## N₂H₈PO₃F (Pna2₁)
r2SCAN+rVV10 results
mean atomic volume: 8.8 A^3/atom
lab value: volume 9.05 Å³/atom (307 K, diffraction)

## RbSrZnCl5 (C2/c)
r2SCAN+rVV10 results
mean atomic volume: 31.3 A^3/atom

## Hf₃Sc₃MnN₈ (R3̄m)
r²SCAN results
mean atomic volume: 11.7 A^3/atom

## Zr6As2S (C2/m)
r²SCAN results
mean atomic volume: 20.1 A^3/atom

## TcTl₂BrCl₆ (P1)
r2SCAN+rVV10 results
mean atomic volume: 30.1 A^3/atom

## Li₂KPSe₄ (I4̄2m)
r2SCAN+rVV10 results
mean atomic volume: 24.3 A^3/atom

## Sn₃ZnPt₄La₂ (P4̄m2)
r²SCAN results
mean atomic volume: 22.0 A^3/atom

## Cr₂TmSi₂ (I4/mmm)
r²SCAN results
mean atomic volume: 16.5 A^3/atom